First-principles data

| formula | symmetry | system | theory | atomic volume [Å³ per atom] | measured |
|---|---|---|---|---|---|
| CF$_{5}$NS$_{2}$ | P-1 | P = 3 GPa | r2SCAN+D3(BJ) | 13 | CF5NS2 (P-1) at ambient pressure: volume = 15.72 Å³/atom (diffraction) |